DFT results

With GGA-PBE, we obtain for an isolated sheet of WSe₂ (in-plane ε_xx = ε_yy = +3%) a lowest zone-center optical phonon frequency (negative if imaginary) of 163.5 cm-1.
With GGA-PBEsol, we obtain for MgInAlO₄ (space group R3m, No. 160) (-1.2% [0001] uniaxial strain) a calculated VBM–CBM gap of 2.61 eV.
With GGA-PBE, we obtain for TlPbBr₃ (space group Pm-3m, No. 221) a G_H of 6.40 GPa, an E_Hill of 17.30 GPa, a C11 of 45.49 GPa, a C12 of 6.28 GPa, a C44 of 2.31 GPa and a ν_H of 0.351.
Calculations on Ga₃PSb₂ (space group P3m1, No. 156) (under 1.5 GPa) with r2SCAN+D3(BJ) yield an atomic volume of 24.9 Å3/atom.
Calculations on a sheet of TiSnSe4 (+2.4% biaxial strain in its plane) with GGA-PBEsol (remark: doubtful) yield an electronic DOS in a window of about ±0.2 eV centered on the Fermi energy of 0.256 states/eV per atom.
With r²SCAN, we obtain for Na₂LiNi₃O₆ (space group P-1, No. 2) (-4.5% biaxial strain parallel to (010)) a magnetic moment of 0.25 μB per atom.
With GGA-PBEsol, we obtain for RuCoSi₂ (space group P4/mmm, No. 123) (+3% biaxial strain parallel to (001)) an electronic DOS in a window of about ±0.2 eV centered on the Fermi energy of 0.480 states/eV per atom and a direction-averaged in-plane stress σ_ip (positive for tension) of 13.48 GPa.
With GGA-PBEsol, we obtain for SnSiO4 (space group Cmmm) an atomic volume of 10.0 Å3/atom.
With PET-OMat-S (machine-learned potential), we obtain for Ru₃Ir (space group P-3m1, No. 164) an atomic volume of 14.0 Å3/atom.
Calculations on WGeSiO6 (space group P2) with GGA-PBE yield a d_min(Si–first shell) of 1.636 Å and a maximum first-shell Si–neighbour separation r_max of 1.642 Å.
In experiments on unstrained SiO2 (C2221), the volume is 15.08 Å³/atom (diffraction). With GGA-PBE, we obtain for orthorhombic tridymite (SiO2) (space group C2221) (+2.4% biaxial strain in the (001) plane) an atomic volume of 16.5 Å3/atom.
With GGA-PBE, we obtain for Hf₂NbVO₈ (space group Cmm2, No. 35) (remark: doubtful: the average over energy may be far from the value at the Fermi level itself, and can even change the other way) an electronic DOS in a window of about ±0.4 eV centered on the Fermi energy of 0.305 states/eV per atom and a spin polarization P close to the Fermi level of 96.52 %.
Calculations on PtAuSn₈ (space group C222, No. 21) (+2.4% biaxial strain parallel to (010)) with PET-OMAD-S (machine-learned potential) yield an energy relative to the unstrained structure of 8.049 meV atom⁻¹ and a direction-averaged in-plane stress σ_ip (positive for tension) of 2.230 GPa.
Calculations on InSbSe₂Te (space group R3m, No. 160) with PBE+D3(BJ) yield a ΔH_f of -0.28 eV/atom.
Calculations on Mn₆AlGaC₂ (space group Fm-3m, No. 225) (FM) with GGA-PBE yield an atomic volume of 11.1 Å3/atom.
With GGA-PBEsol, we obtain for VWO5 (space group I4mm) an electronic DOS in a window of about ±0.2 eV centered on the Fermi energy of 0.293 states/eV per atom.